First-principles data

formula, space group, case, method, remark, V/N [Å³/atom], measured
2H-GeC, -, under 3 GPa pressure, GFN1-xTB (tight binding), -, 12.2, -
Y2GeSiO7, Pm, "biaxial ε_∥ = -2%, (001) plane", MACE-MPA-0 (machine-learned potential), -, 13.5, -
CePd2Si2, I4/mmm, -, SevenNet-0 (machine-learned potential), -, 17.8, -
Sb2S3, C2/m, -, PBE+D3, -, 25.2, "Sb2S3 (Pnma): volume = 24.33 Å³/atom (225 K, diffraction)"
BaLa2HfO6, P2_1/c, -, DFT-LDA, -, 15.6, -
MgMn, Pm-3m, -, DFT (PBEsol), not the ground state, 16.4, -
LiGePO5, Pnma, -, DFT-LDA, -, 9.6, -
Co2TlS2, I4/mmm, -, DFT-LDA, -, 16.5, volume = 18.13 Å³/atom (diffraction)